First-principles data

We ran HSE06@PBE on In2AlP3 in Imm2 and found that its calculated Eg^dir is 2.127 eV.

We ran HSE06@PBE on ordered MgS0.5Se0.5 in R3m, no. 160 (at 3 GPa) and found that its calculated Eg^dir is 3.778 eV.

We ran HSE06@PBE on HfSi2N4 in Pm, no. 6 and found that its calculated Eg^dir is 3.947 eV.

When InYAl2N4 in P-42m, no. 111 is calculated with PBE0@PBE, the calculated Eg^dir is 3.758 eV.

We ran PBE on LiAu7O4 in C2/m, no. 12 and found that its calculated Eg^dir is 0.472 eV.

We ran GLLB-SC on Sc3Zn2CdGa3O12 in Cm, no. 8 and found that its calculated Eg^dir is 4.294 eV.

When KYS2 in R-3m, no. 166 (+1% uniaxial strain along [11-20]) is calculated with HSE06@PBE, the calculated Eg^dir is 4.185 eV.

When ordered Cd0.5Zn0.5S in P-4m2, no. 115 (-3% uniaxial strain along [100]) is calculated with HSE06@PBE, the calculated Eg^dir is 2.251 eV.

When HfSn3S8 in R-3m, no. 166 is calculated with HSEsol, the calculated Eg^dir is 1.573 eV.

We ran HSE06 on InGaAl2O6 in Cm (-3% biaxial strain in the (010) plane) and found that its calculated Eg^dir is 5.050 eV.

When RbLuSe2 in R-3m, no. 166 (-3% uniaxial strain along [0001]) is calculated with SCAN, the calculated Eg^dir is 3.166 eV.

When ordered LiTa0.5Nb0.5O3 in R-3, no. 148 is calculated with r²SCANh, the calculated Eg^dir is 4.175 eV.

When rock-salt ZnO (+1.5% biaxial strain in the (001) plane) is calculated with HSE06@PBE, the calculated Eg^dir is 3.252 eV. Experimentally, unstrained ZnO (wurtzite, P63mc) has a band gap of 3.44 eV (low temperature).

We ran PBE0@PBE on Mg3P2 in P-3m1 (+1% biaxial strain in the (0001) plane) and found that its calculated Eg^dir is 3.046 eV. Experimentally, unstrained Mg3P2 (Ia-3) has a band gap of 1.6 eV (approximate value).

When α-cristobalite SiO2 in P4_12_12, no. 92 (+2.25% shear strain between [110] and [001]) is calculated with PBEsol, the calculated Eg^dir is 5.531 eV. In experiments on unstrained SiO2 (P42/mnm), the optical gap is 8.75 eV (single crystal, 290 K, optical absorption threshold).

We ran HSE06@PBE on a sheet of Bi4SeTe5 (+3.6% uniaxial strain in its plane, at right angles to a shortest lattice vector) and found that its calculated Eg^dir is 1.554 eV.

We ran AM05 on ordered Sc0.25Ga0.25Al0.5N in P4/mmm, no. 123 and found that its calculated Eg^dir is 0.672 eV.

We ran GW (G0W0@PBE) on ordered Sn0.25Ge0.75Se in Pm, no. 6 (-0.75% uniaxial strain along [010]) and found that its calculated Eg^dir is 1.147 eV.

We ran PBE0@PBE on ordered YIn0.5Ga0.5O3 in P-6m2, no. 187 and found that its calculated Eg^dir is 4.971 eV.

When tetragonal LaOF in P4/nmm, no. 129 is calculated with PW91, the calculated Eg^dir is 4.625 eV.

We ran PBEsol+D3(BJ) on Mg10SSe8Te in Cm and found that its calculated Eg^dir is 1.737 eV.

We ran PBE+D3(BJ) on ordered Mg0.25Cd0.75Te in Cm, no. 8 and found that its calculated Eg^dir is 1.162 eV.

When GeSi2O6 in C222, no. 21 is calculated with SCAN, the calculated Eg^dir is 5.266 eV.

When arsenolite (As2O3) in Fd-3m is calculated with HSE06@PBE, the calculated Eg^dir is 5.484 eV. Experiment gives it a band gap of 4.0 eV (senarmontite type).